MgZnO<sub>2</sub> (I-42d)
functional: HSE06@PBE
calculated smallest direct gap: 3.788 eV
observed: MgZnO2 (alloy, P63mc): band gap 4.5 eV (film)

Sr<sub>2</sub>ZrSnO<sub>6</sub> (I4/m), -0.75% (001) biaxial strain
functional: DFT (r2SCAN)
strain normal to the (001) plane: 0.464 %

LaScB<sub>2</sub>O<sub>6</sub> (R-3), uniaxially strained by -0.75% along [11-20]
functional: PBE0
calculated smallest direct gap: 7.502 eV

CdZnSe2 (P3m1), +0.5% uniaxial strain along [0001]
functional: PBE+D3(BJ)
electron effective mass: 0.07 m_e

MgTiO3 (R3m)
functional: GW (G₀W₀@PBE)
calculated band gap: 3.3 eV
observed: MgTiO3 (geikielite, R-3): band gap 3.7 eV

RbGeBr<sub>3</sub> (rubidium germanium tribromide) (Pm-3m), external pressure of 2 GPa
functional: DFT (r2SCAN)
volume: 31 Å³/atom
observed: RbGeBr3 (Pna21) at ambient pressure: volume 34.80 Å³/atom (diffraction)

LaTaO4 (P-4m2)
functional: MS2
electron effective mass: 0.84 m_e

Nb<sub>5</sub>P<sub>6</sub> (P6<sub>3</sub>/mcm)
functional: PET-OMat-S (machine-learned potential)
remark: without LO-TO splitting
highest zone-center phonon: 397 cm-1

Ti4Ge3C (P-43m)
functional: revTPSS
density of states within about 0.2 eV of the Fermi level: 0.793 states/eV per atom

CoZnO<sub>2</sub> (P3m1)
functional: DFT (PBEsol)
formation energy: -1.0 eV/atom

Sn<sub>2</sub>SiGeO<sub>8</sub> (Pmmm), +1% (001) biaxial strain
functional: DFT (PBEsol)
hole mass (harmonic mean over directions): 1.663 m_e
energy relative to the unstrained cell: 3.631 meV/atom
mean in-plane stress, positive in tension: 5.694 GPa

6H-zinc monoselenide (P6<sub>3</sub>mc)
functional: HSE06+D3(BJ)
calculated band gap: 2.5 eV
observed: ZnSe (zincblende, F-43m): band gap 2.7 eV (298 K)

WC-type zirconium monotelluride, -0.75% (0001) biaxial strain
functional: DFT-LDA
volume: 23 Å³/atom
observed: unstrained ZrTe (P-6m2): volume 23.68 Å³/atom (diffraction)

TaMnB<sub>4</sub> (R3m), -1% (0001) biaxial strain
functional: DFT (PBEsol)
density of states within about 0.2 eV of the Fermi level: 0.411 states/eV per atom
spin polarisation near the Fermi level: 16.31 %
largest spin moment on one atom: 1.265 μB
energy relative to the unstrained cell: 3.729 meV/atom
mean in-plane stress, positive in tension: -6.038 GPa

LuGaAl<sub>2</sub>O<sub>6</sub> (R3)
functional: revPBE
volume: 11 Å³/atom

LaTiSi<sub>2</sub> (Pmn2<sub>1</sub>)
functional: DFT (PBE)
longest distance from La to its first shell of neighbours: 3.185 Å

NaAgSc<sub>2</sub>Te<sub>2</sub>Se<sub>2</sub> (P4/mmm)
functional: PBE+rVV10L
density of states within about 0.2 eV of the Fermi level: 0.263 states/eV per atom

rutile TiO2 (P42/mnm), +1% uniaxial strain along [100]
functional: HSEsol
calculated band gap: 3.3 eV
observed: unstrained TiO2 (rutile, P42/mnm): band gap 3.0 eV

RuPdGe<sub>2</sub> (Pmn2<sub>1</sub>), -0.75% (100) biaxial strain
functional: RPBE
volume: 16 Å³/atom

W2CuPt (Pmm2), on the lattice of W2IrPt
functional: DFT-LDA
density of states within about 0.2 eV of the Fermi level: 0.554 states/eV per atom
mean Fermi velocity: 3.949 10⁵ m/s

Sr<sub>2</sub>ScNbO<sub>6</sub> (Pmm2)
functional: DFT (PBEsol)
formation energy: -3.2 eV/atom

WMoS<sub>2</sub>Se<sub>2</sub> (P-6m2), +1.2% (0001) biaxial strain
functional: MACE-MPA-0+D3(BJ) (machine-learned potential)
lowest optical phonon at the zone centre (negative if imaginary): 20.19 cm⁻¹

Co<sub>3</sub>Pd (C2/m), spin-restricted
functional: DFT (PBE)
density of states within about 0.2 eV of the Fermi level: 2.446 states/eV per atom
mean Fermi velocity: 1.978 10⁵ m/s

HfNbN2 (P-6m2)
functional: SevenNet-0 (machine-learned potential)
bulk modulus: 292 GPa